[DFT (PBE)] simple cubic Bi (space group Pm-3m), at 3 GPa: mean atomic volume = 33 Å³/atom; vs experimental value: Bi (R-3m) at ambient pressure: volume = 35.39 Å³/atom (diffraction)
[AM05] Ga₂AlAs₃ (space group Cm): mean atomic volume = 23 Å³/atom
[DFT (PBEsol)] Sr₂CdFeO₄ (space group I4/mmm), -2.4% isotropic strain within the (100) plane: mean atomic volume = 14 Å³/atom
[rev-vdW-DF2] Ge₄SSe₃ (space group Pm), -1% isotropic strain within the (001) plane: mean atomic volume = 23 Å³/atom